DFT results

| Crystal | Space group | Functional | Remark | Volume [Å³/atom] | measured |
|---|---|---|---|---|---|
| Mg5Zn4Al4 | I4/m, #87 | DFT-PBEsol | - | 18.0 | - |
| Pt5PdZn4 | P4/mmm, #123 | DFT-PBEsol | - | 14.1 | - |
| NiCo2Pd | P3m1, #156 | PET-OMat-S (machine-learned potential) | - | 12.1 | - |
| Sr5Ca | P4/mmm, #123 | DFT (r2SCAN) | - | 53.6 | - |
| Pt3Ag2Cu2 | P-1, #2 | DFT (r2SCAN) | - | 14.8 | - |
| Ag4ZnIn2 | C2/m | MACE-MPA-0 (machine-learned potential) | - | 20.1 | - |
| RhCoAl2 | P4/mmm, #123 | BEEF-vdW | - | 12.7 | - |
| LaRu2Al2B | P4/mmm | PET-MAD-S 1.6 (machine-learned potential) | - | 16.8 | volume = 16.73 Å³/atom (295 K, diffraction) |
| BaPbAlBiO6 | F-43m | SG4 | - | 13.0 | - |
| Hf2ZrIrAu2Al3 | Amm2, #38 | DFT (r2SCAN) | - | 17.9 | - |
| LaRu2In2B | P4/mmm, #123 | DFT (r2SCAN) | - | 18.8 | - |
| BeCd3Te4 | I-42m, #121 | hybrid DFT (HSE06) | - | 31.5 | - |
| Rh3Mg2In | P4/mmm, #123 | hybrid DFT (HSE06) | - | 15.2 | - |
| Ca2RhF8 | C2/m, #12 | SevenNet-l3i5 (machine-learned potential) | - | 14.2 | - |
| Zr3Co2Sn3 | P-62m, #189 | DFT-PBEsol | - | 18.5 | - |
| beta-BFO | - | MACE-MPA-0 (machine-learned potential) | not the ground state | 12.5 | BiFeO3 (R3c): volume = 12.46 Å³/atom (298 K, diffraction) |
| Nb3Te2Se4 | P1, #1 | DFT (LDA) | - | 22.2 | - |
| Zn2InAsN4 | Pmn2_1, #31 | DFT-PBEsol | - | 12.3 | - |
| Hf2Ta2C3 | R3m, #160 | DFT (r2SCAN) | - | 13.1 | - |
| MgZr3 | Fmmm, #69 | DFT-PBEsol | - | 21.6 | - |
| AgPd7 | C2/m | DFT (r2SCAN) | - | 15.2 | - |
| BiSbSSe2 | Pm | PET-OMat-S+D3(BJ) (machine-learned potential) | - | 26.5 | - |
| NaRuF6 | C2, #5 | SevenNet-0 (machine-learned potential) | - | 15.6 | - |
| Y3Cu2In3 | P-62m, #189 | DFT-PBEsol | - | 22.1 | - |